First-principles data

Compound, Symmetry, Method, Result, observed
L12 TaRh3, -, DFT (r2SCAN), volume 14.4 Å³/atom, volume = 14.38 Å³/atom (diffraction)
Tl2MoO4 (thallous molybdate), C2, hybrid DFT (HSE06), theoretical band gap 4.13 eV, -
Ba1 H3 Na1 Ni1, P63/mmc, DFT (r2SCAN), "highest vibration at Γ, without the longitudinal shift 1669 cm⁻¹; frequency of the strongest infrared line 1531 cm⁻¹; share of the strongest infrared line in the strength of all 37 %; strength of the strongest infrared line 1246 km/mol per formula unit; strength per volume of all the infrared lines 38.62 km/mol per Å³", -
Ge3 Ni1 Y1, Cmmm, "r2SCAN, from the Fermi surface", mean plasma frequency 4.11 eV, -
B1 Be1 Nb1, Pmma, DFT (r2SCAN), density 6.17 g/cm³; energy above competing phases 94 meV/atom; cohesive energy 6.10 eV/atom; states at Fermi level 0.12 per eV per atom, -
Mg1 Na2 Sn1, P63/mmc, r2SCAN+rVV10, formation energy -0.28 eV/atom, -
Lu3In, Pm-3m, DFT (r2SCAN), volume 26.2 Å³/atom, -
FeSi (iron monosilicide), Pm-3m, DFT (r2SCAN), resistivity at 300 K of a square wire 8 nm wide in r2SCAN 85.8 μΩ cm, -
Ca1 P1 Pt1, P63/mmc, isotropic Eliashberg theory in PBEsol, superconducting temperature by isotropic Eliashberg theory 2.7 K, -
B22 Cu14 O33 Zn1, Cm, DFT (r2SCAN), density 3.83 g/cm³; energy above competing phases 69 meV/atom; cohesive energy 6.02 eV/atom; states at Fermi level 0.07 per eV per atom, -
LiBeN, P21/c, DFT (r2SCAN), static dielectric constant 8.9, -
beta1-NiZn, P4/mmm, DFT (r2SCAN), phonon-limited resistivity at 300 K along the best direction 2.55 μΩ cm; ratio of the highest to the lowest resistivity by direction 1.95; phonon-limited resistivity at 77 K by Ziman's formula in r2SCAN 0.59 μΩ cm; rise of the phonon-limited resistivity with temperature at 300 K in r2SCAN 0.36 % per K; Drude lifetime of the electrons at 300 K in r2SCAN 31.0 fs; plasma energy in r2SCAN 6.47 eV, -
Ge1 Li1 Ni1 Ru1, Pnma, "a learned potential, on a structure that the potential relaxed and DFT didn't", "volume by a learned potential, on a structure that it relaxed and DFT didn't 11.85 Å³ per atom; formation energy by a learned potential, on a structure that it relaxed and DFT didn't -0.301 eV per atom; energy above rivals by a learned potential, on a structure that it relaxed and DFT didn't 14 meV per atom", -
YSi (yttrium monosilicide), Pnma, DFT-PBEsol, "mean linear thermal expansion at 300 K in the full quasi-harmonic approximation by PBEsol 8.4 10⁻⁶/K; share of the other modes' expansion at 300 K that stiffening modes cancel, by PBEsol 2 %", -
Na5LuW4O16, P2/m, DFT (r2SCAN), density 5.64 g/cm³; cohesive energy 5.81 eV/atom, -
K4 O18 Si3 Ta4, P-43m, DFT (r2SCAN), hydrostatic piezoelectric coefficient 0.0 pC/N; largest piezoelectric shear coefficient 9.8 pC/N; largest coupling of a shear thickness vibration 5.4 %, -